{"formula": "Ga2O3", "sg": "Ia-3", "case": "at 20 GPa", "xc": "PET-OMAD-S (machine-learned potential)", "average volume per atom [A^3/atom]": 9, "experimental value": "Ga2O3 (C2/m) at ambient pressure: volume 10.44 Å³/atom (273 K, diffraction)"}
{"formula": "PbZn₄S₅", "sg": "No. 119", "xc": "MACE-MPA-0 (machine-learned potential)", "average volume per atom [A^3/atom]": 23}
{"formula": "Ti4AlN3", "sg": "P63/mmc", "case": "+1.6% biaxial strain in the (0001) plane", "xc": "GFN1-xTB (tight binding)", "average volume per atom [A^3/atom]": 10, "experimental value": "unstrained Ti4AlN3 (P63/mmc): volume 11.33 Å³/atom (diffraction)"}
{"formula": "SnZnSi₂O₆", "sg": "No. 15", "xc": "r2SCAN", "average volume per atom [A^3/atom]": 13}
{"formula": "ordered Zr₀.₄Ti₀.₆N", "sg": "No. 166", "xc": "LDA", "average volume per atom [A^3/atom]": 10}
{"formula": "ordered CdSnS₁.₅Te₀.₅", "sg": "No. 47", "case": "at p = 2 GPa", "xc": "PBE", "average volume per atom [A^3/atom]": 24}
{"formula": "Fe₂Co₃Ag₃", "sg": "No. 47", "xc": "MACE-MPA-0 (machine-learned potential)", "average volume per atom [A^3/atom]": 14}
{"formula": "ordered Zr₀.₇₅Ti₀.₂₅O₂", "sg": "No. 166", "xc": "rigid-ion Morse (force field)", "average volume per atom [A^3/atom]": 11}
{"formula": "MgCo₂O₄", "sg": "No. 59", "xc": "r2SCAN+rVV10", "average volume per atom [A^3/atom]": 9}
{"formula": "3R-MoSe₂", "case": "-2% (0001) biaxial strain", "xc": "GFN1-xTB (tight binding)", "remark": "doubtful: it relaxed to a cell whose proportions differ from the given one's by over 8%", "average volume per atom [A^3/atom]": 20}
{"formula": "BN", "sg": "F-43m", "case": "+1.5% uniaxial strain along [111]", "xc": "CHGNet 0.3.0 (machine-learned potential)", "average volume per atom [A^3/atom]": 6, "experimental value": "unstrained BN (F-43m): volume 5.91 Å³/atom (diffraction)"}
{"formula": "K₃W₄O₁₂", "sg": "No. 229", "case": "at p = 8 GPa", "xc": "PET-MAD-S 1.6 (machine-learned potential)", "average volume per atom [A^3/atom]": 12}
{"formula": "Ge₂Sb₂Te₅", "sg": "No. 8", "xc": "rev-vdW-DF2", "average volume per atom [A^3/atom]": 32}
{"formula": "MnP-type NiSi", "case": "at p = 8 GPa", "xc": "PBEsol", "average volume per atom [A^3/atom]": 11, "experimental value": "NiSi (Pnma) at ambient pressure: volume 12.10 Å³/atom (diffraction)"}
{"formula": "Sc4InN5", "sg": "R-3m", "xc": "r2SCAN", "average volume per atom [A^3/atom]": 12}
{"formula": "Ba₂HfSnSe₆", "sg": "No. 123", "case": "at p = 2.5 GPa", "xc": "PET-MAD-S 1.6 (machine-learned potential)", "average volume per atom [A^3/atom]": 28}
{"formula": "collapsed tetragonal CaFe₂As₂", "case": "-2.4% (110) biaxial strain", "xc": "PBEsol", "average volume per atom [A^3/atom]": 15}
{"formula": "MgZn₅O₆", "sg": "No. 146", "case": "at p = 6 GPa", "xc": "SevenNet-l3i5+D3(BJ) (machine-learned potential)", "average volume per atom [A^3/atom]": 12}
{"formula": "GeSi2", "sg": "P3m1", "xc": "PBEsol", "average volume per atom [A^3/atom]": 21}
{"formula": "Li₂AgF₆", "sg": "No. 136", "xc": "PBEsol", "average volume per atom [A^3/atom]": 11}
{"formula": "B2 ScPt", "sg": "Pm-3m", "xc": "PBEsol", "average volume per atom [A^3/atom]": 17, "experimental value": "volume 17.45 Å³/atom (diffraction)"}
{"formula": "LaAgTi₂O₆", "sg": "No. 123", "xc": "PBEsol", "average volume per atom [A^3/atom]": 12}
{"formula": "CuAu-ordered Ga2PAs", "sg": "P-4m2", "case": "+0.5% uniaxial strain along [001]", "xc": "PET-OMat-S+D3(BJ) (machine-learned potential)", "average volume per atom [A^3/atom]": 22}
{"formula": "PtS₂", "sg": "No. 164", "xc": "LDA", "average volume per atom [A^3/atom]": 17, "experimental value": "volume 18.26 Å³/atom (diffraction)"}
{"formula": "HgPbTe₂", "sg": "No. 115", "xc": "PET-OMat-S+D3(BJ) (machine-learned potential)", "average volume per atom [A^3/atom]": 41}
{"formula": "Li₂O", "sg": "No. 224", "xc": "RPBE", "average volume per atom [A^3/atom]": 13, "experimental value": "Li2O (Fm-3m): volume 8.23 Å³/atom (diffraction)"}
{"formula": "ordered In₀.₅Al₀.₅P₀.₅Sb₀.₅", "sg": "No. 25", "xc": "PBEsol", "average volume per atom [A^3/atom]": 27}
{"formula": "NbTi₃Si₈", "sg": "No. 25", "case": "+1% uniaxial strain parallel to [100]", "xc": "PBEsol", "average volume per atom [A^3/atom]": 14}
{"formula": "Pb₂SeCTe₅", "sg": "No. 156", "xc": "r2SCAN+rVV10", "average volume per atom [A^3/atom]": 29}
{"formula": "Ag5CuSn2", "sg": "Pm", "case": "+1% uniaxial strain along [100]", "xc": "PBEsol", "average volume per atom [A^3/atom]": 18}
{"formula": "HfSi₃C₂Ge₂", "sg": "No. 156", "xc": "PBE", "average volume per atom [A^3/atom]": 15}
{"formula": "MnVAsP", "sg": "No. 156", "case": "at p = 1.5 GPa", "xc": "PBEsol", "average volume per atom [A^3/atom]": 13}